DFT results

PBEsol predicts that a neutral $\mathrm{V_{Co}}$ center in Co$_2$Ir [P$\bar{3}$m1, trigonal] (supercell of 27 atoms) (remark: not the ground state) has a density of states within about 0.4 eV of the Fermi energy of 1.365 states/eV per atom, a spin polarisation in the vicinity of the Fermi level of -26.46 %, a net μ$_{spin}$ per cell of 28.84 Bohr magnetons and a max. atomic spin moment m$_s$ of 1.704 Bohr magnetons.
HSE06@PBE gives the (0001) surface of beta-Ge3N4 [P63/m] (4.7 Å film) a theoretical bandgap of 1.3 eV.
PET-OMat-S (machine-learned potential) predicts that NiFe$_3$Sb$_7$As [Pm, monoclinic] has a G$_{Hill}$ of 49.10 GPa, a modulus of elasticity (Hill average) of 124.3 GPa, a Γ-point frequency of the computational cell's topmost phonon branch of 275.5 cm-1, a mixing energy relative to Fe$_3$NiSb$_8$ and Fe$_3$NiAs$_8$ in the P2/m structure of 17.90 meV per atom, a Poisson's ratio (Voigt–Reuss–Hill average) of 0.266 and a longitudinal sound velocity v$_l$ (polycrystalline) of 4.400 km/s.
PBEsol predicts that an AlInMgO$_4$(11$\bar{2}$0) slab [R3m, rhombohedral] (8.2-Å-thick slab) has a conduction band minimum below the vacuum level of 3.9 eV.
In experiments on GaSe (P63/mmc), the band gap is 2.3 eV (film, 3 layers, 77 K, scanning tunnelling spectroscopy). HSE06@PBE predicts that a freestanding sheet of β-GaSe (2 monolayers) has a theoretical bandgap of 2.4 eV.
LAK gives a neutral $\mathrm{V_{I}}$ center (site 2 of 2) in PbTlI$_3$ [Cmcm, orthorhombic] (30-atom supercell, referenced to the pure elements) (remark: doubtful: it includes the strain energy of another functional's geometry) a defect formation enthalpy ΔH$_f$ of 2.5 eV.
HSE06@PBE gives the (010) surface of Zn3STe2 [Cm] (12.6 Å film) an ionization energy of 5.8 eV.
r2SCAN+SOC predicts that the (100) surface of WGeSi [I4mm] (8.1 Å film) has a vacuum work function of 5.0 eV.
PET-OMAD-S (machine-learned potential) predicts that Sn$_2$HfCdAu$_2$ [R3m, rhombohedral] has a lowest optical-branch frequency at the BZ center (negative for an imaginary mode) of 37.35 cm-1.
HSE06 gives the (010) surface of TaVO5 [P21/m] (9.4 Å film) an ionization energy of 7.5 eV.
PBEsol predicts that an ordered TiSi$_{0.5}$Ge$_{0.5}$(010) slab [C2/m, monoclinic] (3.6-Å-thick slab) has a density of states within about 0.2 eV of the Fermi energy of 1.587 states/eV per atom.
PBE+D3(BJ) predicts that a Si$_2$CGe(11$\bar{2}$0) slab [R3m, rhombohedral] (3.5-Å-thick slab) has an ionization energy of 4.9 eV.